{"formula": "FeCo2Te4", "sg": "C2/m", "xc": "PET-OMat-S (machine-learned potential)", "bulk modulus K [GPa]": 48}
{"formula": "Pt2Mo-type VNi2", "sg": "Immm", "case": "-0.5% biaxial strain in the (100) plane", "xc": "PET-OMAD-S (machine-learned potential)", "volume per atom [Å3/atom]": 11, "observed": "unstrained VNi2 (Immm): volume 11.57 Å³/atom (diffraction)"}